First-principles data

Q: What does HSE06 give for HgAu2S2 (space group C2/m)?
A: The calculated Eg^dir is 2.40 eV, the calculated electronic band gap Eg with SOC included is 1.96 eV and the calculated Eg^dir (with SOC) is 2.26 eV.

Q: What does r2SCAN+rVV10 give for C44H26 (space group P-1)?
A: The calculated Eg^dir is 1.97 eV.

Task: estimate the r2SCAN+rVV10 result for ZrGeTe3 (space group Pnma).
Answer: calculated Eg^dir 0.17 eV and calculated electronic band gap Eg with SOC included 0.07 eV

Task: estimate the HSE06 result for LiPuO3 (space group Pnma).
Answer: calculated Eg^dir 2.00 eV

Q: What does HSE06 give for BaGdCuTe2Se (space group Cmcm)?
A: The calculated Eg^dir is 1.69 eV and the calculated electronic band gap Eg with SOC included is 1.07 eV.

Task: estimate the HSE06 result for LiP (lithium monophosphide) (space group P21/c).
Answer: calculated Eg^dir 1.79 eV and calculated electronic band gap Eg with SOC included 1.49 eV

Q: What does HSE06 give for RaFe2P2 (space group I4/mmm)?
A: The calculated Eg^dir is 0.41 eV.

Task: estimate the HSE06 result for Sc3Am(BO3)4 (space group C2).
Answer: calculated Eg^dir 3.59 eV

Q: What does HSE06 give for C10H8N2S2 (space group C2221)?
A: The calculated Eg^dir is 4.57 eV and the calculated electronic band gap Eg with SOC included is 4.53 eV.

Q: What does HSE06 give for InAlP2 (space group P-4m2)?
A: The calculated Eg^dir is 2.47 eV and the calculated electronic band gap Eg with SOC included is 2.22 eV.
In the lab, Al0.5In0.5P (alloy, F-43m) shows a smallest direct gap of 2.61 eV (film, 6e+17 carriers per cm³, p-type cladding layer in laser structure, photoreflectance). In the lab, In0.5Al0.5P (zincblende random alloy, F-43m) shows a smallest direct gap of 2.6 eV (film, low-temperature optical absorption).

Task: estimate the GW (G0W0 from r2SCAN) result for MgZn2S3 (space group Cmc21).
Answer: calculated Eg^dir 4.33 eV, spectral weight of the quasiparticle peak at the VBM 0.78, quasiparticle weight at the conduction band minimum 0.82, calculated electronic band gap Eg with SOC included 4.32 eV and calculated Eg^dir (with SOC) 4.32 eV

Q: What does r2SCAN+rVV10 give for C10H8CaF4O6 (space group C2/c)?
A: The calculated Eg^dir is 3.56 eV.

Task: estimate the r2SCAN result for TlScSiS4 (space group P21/m).
Answer: calculated Eg^dir 2.29 eV and calculated electronic band gap Eg with SOC included 2.22 eV

Q: What does HSE06 give for Sr3LaMn2Ti2O12 (space group P1)?
A: The calculated Eg^dir is 2.18 eV.

Task: estimate the HSE06 result for PdSc3O6 (space group R-3).
Answer: calculated Eg^dir 2.49 eV

Task: estimate the HSE06 result for BaAl4Se7 (space group Pmn21).
Answer: calculated Eg^dir 3.43 eV and calculated electronic band gap Eg with SOC included 3.26 eV